Calculated properties

r²SCAN+D3(BJ) run on BiSbTe3 (Cm), As substituting for Te (next to 1 Bi and 2 Sb), 16.7% As finished: density of states N(E) averaged over approximately EF ± 0.4 eV = 0.208 states/eV per atom
PBEsol run on rhombohedral Bi3Pt2Sb (R-3, #148) finished: density of states N(E) averaged over approximately EF ± 0.4 eV = 0.321 states/eV per atom
PBEsol run on orthorhombic SnSi3 (Pmma, #51), Ga-for-Sn substitution, 12.5% Ga finished: density of states N(E) averaged over approximately EF ± 0.4 eV = 0.128 states/eV per atom
r2SCAN run on monoclinic Nb3TaN4 (Cm, #8), P-for-N substitution (next to 6 Nb), 1 in 12 finished: density of states N(E) averaged over approximately EF ± 0.4 eV = 0.129 states/eV per atom
PBEsol run on monoclinic Ni7Pt (C2/m, #12), Pd-for-Ni substitution (site 4 of 4), 3.57% Pd finished: density of states N(E) averaged over approximately EF ± 0.4 eV = 1.492 states/eV per atom, electron spin polarization in an energy window around EF = -59.85 %, total magnetization of the cell = 19.27 μ_B, highest spin moment of any atom = 0.752 μ_B
PBE run on trigonal AlW2Ti2C3 (P3m1, #156), Ge-for-Al substitution (next to 6 Al and 6 Ti), 25% Ge finished: density of states N(E) averaged over approximately EF ± 0.4 eV = 0.327 states/eV per atom
PBE run on Be3Cu (C2/m), neutral Be vacancy (site 2 of 3), 24-atom cell finished: density of states N(E) averaged over approximately EF ± 0.4 eV = 0.178 states/eV per atom
PBE run on tetragonal Mn2LaSi2 (I4/mmm, #139) finished: density of states N(E) averaged over approximately EF ± 0.4 eV = 0.688 states/eV per atom, electron spin polarization in an energy window around EF = -22.54 %, highest spin moment of any atom = 1.860 μ_B [experiment: ordered moment = 2.4 μB (for Mn, roughly, the total moment in a canted structure, at 2 K, by neutron diffraction)]
PBE run on cubic Sn2Ir (Fm-3m, #225), Sb-for-Sn substitution, 6.25% Sb (remark: doubtful: the k-mesh, or the interpolation on it, may be too coarse) finished: density of states N(E) averaged over approximately EF ± 0.4 eV = 0.412 states/eV per atom
PW91 run on rhombohedral RuIr (R-3m, #166) finished: density of states N(E) averaged over approximately EF ± 0.4 eV = 0.926 states/eV per atom
PBEsol run on cubic Zn3Ti3N (Fd-3m, #227) finished: density of states N(E) averaged over approximately EF ± 0.4 eV = 0.706 states/eV per atom
PBEsol run on trigonal NbTaCN (P3m1, #156), P-for-C substitution, 1 in 9 finished: density of states N(E) averaged over approximately EF ± 0.4 eV = 0.380 states/eV per atom